## chalcostibite CuSbS2 (Pnma)
PBE+D3 results
lattice parameter a: 6.022 Å
b lattice parameter: 3.767 Å
lattice parameter c: 14.192 Å
experimental value: a = 6.016, b = 3.797, c = 14.499 Å (diffraction, on the paper's own axes)

## AlB2-type UB₂
optB88-vdW results
magnetic moment per atom: 0.0 μB per atom